When MgHfIrAl in F$\bar{4}$3m, #216 is calculated with r2SCAN meta-GGA, the ρ$_{calc}$ is 10.52 g cm⁻³, the mean distance to the closest neighbouring atom is 2.787 Å, the lattice parameter a is 6.435 Å and the ⟨d⟩ from the Al site to its 8 NNs is 2.787 Å.

We ran DFT (PBEsol) on MgO$_2$ in Cmcm, #63 and found that its ρ$_{calc}$ is 3.064 g cm⁻³, its mean distance to the closest neighbouring atom is 1.712 Å, its lattice parameter a is 4.020 Å, its unit-cell parameter b is 7.350 Å, its lattice parameter c is 4.131 Å and its ⟨d⟩ from the Mg site to its 8 NNs is 2.160 Å. When MgO2 (Pa-3) is measured, the density is 3.3 g/cm³.

We ran r2SCAN meta-GGA on BaCuGe in P$\bar{6}$m2, #187 and found that its ρ$_{calc}$ is 5.826 g cm⁻³, its mean distance to the closest neighbouring atom is 2.799 Å, its lattice parameter a is 4.238 Å, its lattice parameter c is 5.012 Å and its ⟨d⟩ from the Ba site to its 12 NNs is 3.502 Å.

We ran r2SCAN meta-GGA on LiCd$_2$AlO$_4$ in I$\bar{4}$2m, #121 and found that its ρ$_{calc}$ is 5.116 g cm⁻³, its mean distance to the closest neighbouring atom is 1.916 Å, its lattice parameter a is 4.726 Å, its lattice parameter c is 9.382 Å and its ⟨d⟩ from the Cd site to its 4 NNs is 2.178 Å.

We ran DFT (PBEsol) on Pt7Te in Fm-3m and found that its ρ$_{calc}$ is 19.60 g cm⁻³, its mean distance to the closest neighbouring atom is 2.818 Å, its lattice parameter a is 7.969 Å and its ⟨d⟩ from the Pt site to its 12 NNs is 2.818 Å.

We ran r2SCAN meta-GGA on Zr$_2$Se in P6$_3$/mmc, #194 and found that its ρ$_{calc}$ is 6.597 g cm⁻³, its mean distance to the closest neighbouring atom is 2.774 Å, its lattice parameter a is 3.510 Å, its lattice parameter c is 12.34 Å and its ⟨d⟩ from the Zr site to its 6 NNs is 2.949 Å.

We ran r2SCAN meta-GGA on ZrTa$_2$W$_3$ in P4/mmm, #123 and found that its ρ$_{calc}$ is 15.93 g cm⁻³, its mean distance to the closest neighbouring atom is 2.799 Å, its lattice parameter a is 3.251 Å, its lattice parameter c is 9.906 Å and its first-shell ⟨d⟩ at the W site is 2.990 Å.

We ran HSE06+D3 on HfZrCl$_4$ in Pm, #6 and found that its ρ$_{calc}$ is 5.353 g cm⁻³, its mean distance to the closest neighbouring atom is 2.560 Å, its average distance from Zr to its 6 nearest neighbors is 2.585 Å and its average distance from Hf to its 6 nearest neighbors is 2.558 Å.

We ran r2SCAN meta-GGA on K$_2$SeS in P6$_3$mc, #186 and found that its ρ$_{calc}$ is 2.450 g cm⁻³, its mean distance to the closest neighbouring atom is 2.778 Å, its lattice parameter a is 5.161 Å, its lattice parameter c is 11.12 Å, its average S nearest-neighbor distance is 2.291 Å and its average Se nearest-neighbor distance is 2.291 Å.

When Sr3Sn2O7 in Cmmm is calculated with r2SCAN meta-GGA, the ρ$_{calc}$ is 5.856 g cm⁻³, the mean distance to the closest neighbouring atom is 2.202 Å, the lattice parameter a is 4.094 Å, the unit-cell parameter b is 21.32 Å, the lattice parameter c is 3.979 Å and the first-shell ⟨d⟩ at the Sr site is 2.818 Å.

We ran r2SCAN meta-GGA on CaMg$_3$Si$_2$ in Pn$\bar{3}$m, #224 and found that its ρ$_{calc}$ is 1.968 g cm⁻³, its mean distance to the closest neighbouring atom is 2.851 Å, its lattice parameter a is 6.584 Å, its average distance from Mg to its 4 nearest neighbors is 2.851 Å and its average distance from Ca to its 4 nearest neighbors is 2.851 Å.

When LaTaO$_4$ in I4$_1$/amd, #141 is calculated with r2SCAN meta-GGA, the ρ$_{calc}$ is 6.417 g cm⁻³, the mean distance to the closest neighbouring atom is 1.953 Å, the lattice parameter a is 7.591 Å, the lattice parameter c is 6.896 Å and the average distance from Ta to its 4 nearest neighbors is 1.855 Å.

We ran r2SCAN meta-GGA on Y$_2$NbVO$_8$ in I$\bar{4}$m2, #119 and found that its ρ$_{calc}$ is 4.458 g cm⁻³, its mean distance to the closest neighbouring atom is 1.863 Å, its lattice parameter a is 7.188 Å, its lattice parameter c is 6.483 Å, its average distance from V to its 4 nearest neighbors is 1.715 Å and its average distance from Nb to its 4 nearest neighbors is 1.840 Å.

When Rb$_3$ClBr$_2$ in P$\bar{3}$m1, #164 is calculated with HSE06 hybrid DFT, the ρ$_{calc}$ is 3.087 g cm⁻³, the mean distance to the closest neighbouring atom is 3.418 Å, the lattice parameter a is 4.855 Å, the lattice parameter c is 11.90 Å and the ⟨d⟩ from the Rb site to its 6 NNs is 3.435 Å.

When LaYPtZn in Amm2, #38 is calculated with r2SCAN meta-GGA, the ρ$_{calc}$ is 8.259 g cm⁻³, the mean distance to the closest neighbouring atom is 2.883 Å, the lattice parameter a is 4.520 Å, the unit-cell parameter b is 4.023 Å, the lattice parameter c is 10.80 Å and the ⟨d⟩ from the Zn site to its 9 NNs is 3.018 Å.

When Ca$_2$AuO$_2$Br in R$\bar{3}$m, #166 is calculated with r2SCAN meta-GGA, the ρ$_{calc}$ is 5.429 g cm⁻³, the mean distance to the closest neighbouring atom is 2.278 Å, the lattice parameter a is 3.797 Å, the lattice parameter c is 28.59 Å and the ⟨d⟩ from the Ca site to its 3 NNs is 2.259 Å.

When CuSnAsSb in R3m is calculated with r2SCAN meta-GGA, the ρ$_{calc}$ is 5.956 g cm⁻³, the mean distance to the closest neighbouring atom is 2.522 Å, the lattice parameter a is 4.152 Å, the lattice parameter c is 21.23 Å and the ⟨d⟩ from the Cu site to its 4 NNs is 2.480 Å.

When BiTeO in I4/mmm, #139 is calculated with DFT (PBEsol), the ρ$_{calc}$ is 8.391 g cm⁻³, the mean distance to the closest neighbouring atom is 2.494 Å, the lattice parameter a is 4.077 Å, the lattice parameter c is 16.79 Å and the first-shell ⟨d⟩ at the Te site is 2.731 Å.

When Ga$_3$Al$_3$P$_2$Sb$_4$ in P3m1, #156 is calculated with r2SCAN meta-GGA, the ρ$_{calc}$ is 4.428 g cm⁻³, the mean distance to the closest neighbouring atom is 2.517 Å, the lattice parameter a is 4.184 Å, the lattice parameter c is 20.76 Å and the ⟨d⟩ from the P site to its 4 NNs is 2.480 Å.

When ZrMoSe$_4$ in Pmmn, #59 is calculated with r2SCAN+rVV10, the ρ$_{calc}$ is 6.126 g cm⁻³, the mean distance to the closest neighbouring atom is 2.578 Å, the lattice parameter a is 3.478 Å, the unit-cell parameter b is 12.86 Å, the lattice parameter c is 6.095 Å and the ⟨d⟩ from the Se site to its 3 NNs is 2.621 Å.

We ran r2SCAN meta-GGA on CaAlIn$_5$ in P4/mmm, #123 and found that its ρ$_{calc}$ is 5.963 g cm⁻³, its mean distance to the closest neighbouring atom is 3.006 Å, its lattice parameter a is 4.809 Å, its lattice parameter c is 7.721 Å and its ⟨d⟩ from the Al site to its 8 NNs is 2.889 Å.

We ran r2SCAN meta-GGA on Al5P2As2Bi in R3m and found that its ρ$_{calc}$ is 3.927 g cm⁻³, its mean distance to the closest neighbouring atom is 2.438 Å, its lattice parameter a is 4.042 Å, its lattice parameter c is 49.83 Å and its ⟨d⟩ from the Bi site to its 4 NNs is 2.642 Å.

When RbCrSe$_2$ in I$\bar{4}$m2, #119 is calculated with DFT (PBEsol), the ρ$_{calc}$ is 4.549 g cm⁻³, the mean distance to the closest neighbouring atom is 2.660 Å, the lattice parameter a is 4.025 Å, the lattice parameter c is 13.31 Å and the ⟨d⟩ from the Cr site to its 4 NNs is 2.373 Å.

When Rb$_2$PtS$_2$ in Immm, #71 is calculated with r2SCAN meta-GGA, the ρ$_{calc}$ is 5.406 g cm⁻³, the mean distance to the closest neighbouring atom is 2.783 Å, the lattice parameter a is 3.649 Å, the unit-cell parameter b is 7.330 Å, the lattice parameter c is 9.878 Å and the ⟨d⟩ from the Rb site to its 17 NNs is 3.754 Å. In experiments on it, a = 3.64, b = 7.33, c = 9.87 Å (diffraction, on the paper's own axes).